Experimentally, Ag2SO4 (Fddd) has a volume of 13.40 Å³/atom (diffraction). When orthorhombic Ag2SO4 (space group Fddd) is calculated with BLYP, the volume is 16 Å³/atom.

When Nd2Ti2O7 (P21) is measured, the volume is 12.26 Å³/atom (293 K, diffraction). When Nd2Ti2O7 (space group P21) is calculated with B3LYP, the volume is 13 Å³/atom.

We ran BLYP on BiTeI (space group P3m1) (remark: it relaxed far from the starting structure) and found that its volume is 70 Å³/atom.

Experimentally, Pb2KCl5 (P21/c) has a volume of 27.44 Å³/atom (diffraction). We ran r2SCAN on monoclinic Pb2KCl5 (space group P2_1/c) (remark: it relaxed far from the starting structure) and found that its volume is 28 Å³/atom.

Experimentally, Hg3Se2Br2 (C2/m) has a volume of 28.79 Å³/atom (diffraction). We ran r²SCANh on monoclinic Hg3Se2Br2 (space group C2/m) and found that its volume is 30 Å³/atom.

We ran LAK on monoclinic AlCaSiN3 (space group Cc) and found that its volume is 12 Å³/atom.

When Ho2Ba3P4S16 (Pbcn) is measured, the volume is 24.58 Å³/atom (293 K, diffraction). We ran vdW-DF-cx on orthorhombic Ho2Ba3P4S16 (space group Pbcn) and found that its volume is 24 Å³/atom.

Experiment gives Cs2CrO4 (Pnma) a volume of 20.71 Å³/atom (diffraction). When Cs2CrO4 (space group Pnma) is calculated with MS2, the volume is 21 Å³/atom.

We ran HSEsol on Cr3Si-type AlMo3 and found that its volume is 15 Å³/atom.

In experiments on Pb2Nb2O15Se4 (C2/c), the volume is 15.45 Å³/atom (293 K, diffraction). When monoclinic Pb2Nb2O15Se4 (space group C2/c) is calculated with PBE0, the volume is 16 Å³/atom.

When skutterudite Ru4PrP12 is calculated with optB88-vdW, the volume is 16 Å³/atom.

In the lab, AlYO3 (P63/mmc) shows a volume of 12.34 Å³/atom (diffraction). When hexagonal AlYO3 (space group P6_3/mmc) is calculated with vdW-DF-cx, the volume is 12 Å³/atom.

We ran PBEsol on Pd2Al (space group Pnma) and found that its volume is 14 Å³/atom.

Experimentally, LiH (Fm-3m) has a volume of 8.45 Å³/atom (diffraction). We ran optB88-vdW on NaCl-type LiH and found that its volume is 8 Å³/atom.

Experiment gives Tl2SnS3 (C2/m) a volume of 27.15 Å³/atom (diffraction). When Tl2SnS3 (space group C2/m) is calculated with B3LYP, the volume is 32 Å³/atom.

In the lab, VGdO4 (I41/amd) shows a volume of 13.86 Å³/atom (293 K, diffraction). We ran AM05 on tetragonal VGdO4 (space group I4_1/amd) and found that its volume is 14 Å³/atom.

We ran OFR2 on cubic AlTiNi2 (space group Fm-3m) and found that its volume is 12 Å³/atom.

We ran revTPSS on triclinic Fe2B2O5 (space group P-1) and found that its volume is 10 Å³/atom.

When tetragonal SnTiRh2 (space group I4/mmm) is calculated with PET-OMat (a learned potential that was trained on PBE), at its own relaxed structure and not DFT's, the volume is 16 Å³/atom.

When inverse Heusler CoFe2Si (space group F-43m) is calculated with AM05, the volume is 11 Å³/atom.

Experimentally, TlCl (Pm-3m) has a volume of 29.68 Å³/atom (diffraction). We ran r²SCAN0 on TlCl (space group Pm-3m) and found that its volume is 28 Å³/atom.

As measured, PtGd (Pnma) has a volume of 22.25 Å³/atom (diffraction). When orthorhombic PtGd (space group Pnma) is calculated with BEEF-vdW, the volume is 24 Å³/atom.

As measured, Ni2HfGa (Fm-3m) has a volume of 13.81 Å³/atom (diffraction). We ran BLYP on Ni2HfGa (space group Fm-3m) and found that its volume is 15 Å³/atom.

As measured, NiSe2 (Pa-3) has a volume of 17.67 Å³/atom (diffraction). When pyrite-type NiSe2 is calculated with r²SCAN+D3, the volume is 18 Å³/atom.

When tetragonal Ag2Y (space group I4/mmm) is calculated with rev-vdW-DF2, the volume is 21 Å³/atom.

Experiment gives LaOCl (P4/nmm) a volume of 19.47 Å³/atom (293 K, diffraction). We ran MS2 on tetragonal LaOCl and found that its volume is 19 Å³/atom.

When L21 SnTiPd2 is calculated with r2SCAN, the volume is 17 Å³/atom.

As measured, In2BP3O12 (P63/m) has a volume of 12.42 Å³/atom (293 K, diffraction). When hexagonal In2BP3O12 (space group P6_3/m) is calculated with PBE0, the volume is 13 Å³/atom.

When rhombohedral SnP2S6 (space group R3) is calculated with optB86b-vdW, the volume is 23 Å³/atom.

Measurements on OsO2 (P42/mnm) find a volume of 10.75 Å³/atom (diffraction). When rutile OsO2 is calculated with vdW-DF-cx, the volume is 11 Å³/atom.

When InCl3 (space group C2/m) is calculated with MS2, the volume is 29 Å³/atom.

We ran LDA on beta-AlK3F6 (space group I4/m) and found that its volume is 14 Å³/atom.